{"formula": "MgAl2H8", "sg": "P-3m1", "xc": "PBEsol+D3(BJ)", "cell volume per atom [Å³/atom]": 11.5}
{"formula": "monoclinic GeSiN₂O", "sg": "Cm", "xc": "DFT (PBE)", "cell volume per atom [Å³/atom]": 13.1}
{"formula": "orthorhombic GaAl₂P₂As", "sg": "Imm2", "xc": "SevenNet-l3i5 (machine-learned potential)", "cell volume per atom [Å³/atom]": 21.6}
{"formula": "CuAu-I GaAlAs₂", "xc": "DFT (PBE)", "cell volume per atom [Å³/atom]": 23.8}
{"formula": "monoclinic HfTiMo₂Si₄", "sg": "C2/m", "xc": "PET-OMAD-S (machine-learned potential)", "cell volume per atom [Å³/atom]": 15.1}
{"formula": "orthorhombic NbW₆", "sg": "Fmmm", "xc": "DFT (PBE)", "cell volume per atom [Å³/atom]": 16.4}
{"formula": "tetragonal Pb₂Sn₂Se₃S", "sg": "I4/mmm", "xc": "PET-OMAD-S (machine-learned potential)", "cell volume per atom [Å³/atom]": 26.7}
{"formula": "monoclinic Bi₄P₄Te₃S₃", "sg": "P2/m", "xc": "SevenNet-l3i5 (machine-learned potential)", "remark": "doubtful: it relaxed to a cell whose proportions differ from the given one's by over 8%", "cell volume per atom [Å³/atom]": 28.0}
{"formula": "4H-gold", "sg": "P6₃/mmc", "observed": "Au (Fm-3m): volume = 16.88 Å³/atom (293 K, diffraction)", "xc": "DFT (PBE)", "cell volume per atom [Å³/atom]": 18.0}
{"formula": "Sc4CuAgAl2", "sg": "P4/mmm", "xc": "DFT (LDA)", "cell volume per atom [Å³/atom]": 18.1}
{"formula": "theta-Al2O3", "sg": "C2/m", "observed": "volume = 9.37 Å³/atom (diffraction)", "xc": "PET-MAD-S 1.6 (machine-learned potential)", "cell volume per atom [Å³/atom]": 9.4}
{"formula": "Heusler LiAg₂Sn", "sg": "Fm3̄m", "observed": "volume = 17.90 Å³/atom (293 K, diffraction)", "xc": "DFT (PBEsol)", "cell volume per atom [Å³/atom]": 17.4}
{"formula": "monoclinic indium monoselenide", "sg": "C2/m", "xc": "PBE+D3(BJ)", "cell volume per atom [Å³/atom]": 25.9}
{"formula": "LaMg2In9", "sg": "P-3m1", "xc": "DFT (r2SCAN)", "cell volume per atom [Å³/atom]": 25.4}
{"formula": "tetragonal MnFeCo₆Pt₂Ni₆", "sg": "I4̄2m", "xc": "MACE-MPA-0 (machine-learned potential)", "cell volume per atom [Å³/atom]": 11.8}
{"formula": "orthorhombic Sr₂CuNi₃As₄", "sg": "C222", "xc": "DFT (PBE)", "cell volume per atom [Å³/atom]": 18.5}